DFT results

Calculations on CuRhAg4 [I422, No. 97] with DFT-r2SCAN yield a D(E) averaged from about 0.2 eV below to about 0.2 eV above EF of 0.402 states/eV per atom.

With WC, we obtain for Co2YSi2 [I4/mmm, No. 139] (using the YAu2Si2 cell parameters) a D(E) averaged from about 0.2 eV below to about 0.2 eV above EF of 0.669 states/eV per atom, a spin polarization near the Fermi level of 20.39 % and a maximum local spin moment of 0.593 μ_B.

Calculations on MnMgP [P4/nmm, No. 129] with WC yield a D(E) averaged from about 0.2 eV below to about 0.2 eV above EF of 0.382 states/eV per atom, a spin polarization near the Fermi level of 23.20 % and a maximum local spin moment of 2.021 μ_B.

With WC, we obtain for AlMn4Nb [F-43m, No. 216] a D(E) averaged from about 0.2 eV below to about 0.2 eV above EF of 1.233 states/eV per atom, a spin polarization near the Fermi level of 52.11 % and a maximum local spin moment of 1.258 μ_B.

Calculations on ordered Ca2Pd2Zn0.5Cd0.5 [C2/m, No. 12] with DFT-r2SCAN yield a D(E) averaged from about 0.2 eV below to about 0.2 eV above EF of 0.400 states/eV per atom.

Calculations on InAuMg [F-43m, No. 216] with optPBE-vdW yield a D(E) averaged from about 0.2 eV below to about 0.2 eV above EF of 0.407 states/eV per atom, an average band velocity magnitude at EF of 10.38 10⁵ m/s, a polycrystalline shear modulus in the Voigt-Reuss-Hill approximation of 17.51 GPa, a polycrystalline Young's modulus (Hill) of 47.94 GPa, a C11 of 82.89 GPa and a C12 of 49.90 GPa.

With DFT (LDA), we obtain for InTi3 [I4/mmm, No. 139] (uniaxial [001] strain of +2%) a D(E) averaged from about 0.2 eV below to about 0.2 eV above EF of 0.945 states/eV per atom, an average band velocity magnitude at EF of 2.536 10⁵ m/s, an E(ε) − E(0) of 2.122 meV per atom and a stress along the uniaxial loading direction (positive for tension) of 2.614 GPa.

Calculations on BaAgSn [P63/mmc] with DFT-HSE06 yield a D(E) averaged from about 0.2 eV below to about 0.2 eV above EF of 0.722 states/eV per atom, a polycrystalline shear modulus in the Voigt-Reuss-Hill approximation of 11.47 GPa, a polycrystalline Young's modulus (Hill) of 31.13 GPa, a C11 of 61.92 GPa, a C12 of 50.76 GPa and a C13 of 19.10 GPa.

Calculations on AlCo2Ta [Fm-3m, No. 225] with DFT-PBEsol yield a D(E) averaged from about 0.2 eV below to about 0.2 eV above EF of 0.435 states/eV per atom, an average band velocity magnitude at EF of 2.928 10⁵ m/s, a spin polarization near the Fermi level of 17.19 % and a maximum local spin moment of 0.994 μ_B. Measurements on AlCo2Ta (Fm-3m) find an ordered moment of 0.75 μB (for Co).

Calculations on MgNi2FeN [P4/mmm, No. 123] with DFT-r2SCAN yield a D(E) averaged from about 0.2 eV below to about 0.2 eV above EF of 0.408 states/eV per atom, a spin polarization near the Fermi level of -22.20 % and a maximum local spin moment of 2.468 μ_B.

Calculations on Mo2InC [R3m] with r2SCAN+SOC yield a D(E) averaged from about 0.2 eV below to about 0.2 eV above EF of 0.555 states/eV per atom and an average band velocity magnitude at EF of 4.543 10⁵ m/s.

Calculations on InHf2N [R3m, No. 160] with WC yield a D(E) averaged from about 0.2 eV below to about 0.2 eV above EF of 0.384 states/eV per atom and an average band velocity magnitude at EF of 4.532 10⁵ m/s.

Calculations on SrLi2PtPb [I4mm] with DFT-HSE06 yield a D(E) averaged from about 0.2 eV below to about 0.2 eV above EF of 0.302 states/eV per atom.

With OFR2, we obtain for beta-molybdenum monoboride (biaxially strained by +1% in the (010) plane) a D(E) averaged from about 0.2 eV below to about 0.2 eV above EF of 0.444 states/eV per atom, an average band velocity magnitude at EF of 5.775 10⁵ m/s, an E(ε) − E(0) of 3.546 meV per atom and an average in-plane normal stress (+ tensile, − compressive) of 5.512 GPa.

With DFT-r2SCAN, we obtain for RhGeO4 [Cmmm] (+2% uniaxial strain along [010]) a D(E) averaged from about 0.2 eV below to about 0.2 eV above EF of 0.504 states/eV per atom, an E(ε) − E(0) of 6.520 meV per atom and a stress along the uniaxial loading direction (positive for tension) of 10.05 GPa.

Calculations on bcc elemental barium with HSEsol yield a D(E) averaged from about 0.2 eV below to about 0.2 eV above EF of 1.055 states/eV per atom and an average band velocity magnitude at EF of 4.448 10⁵ m/s.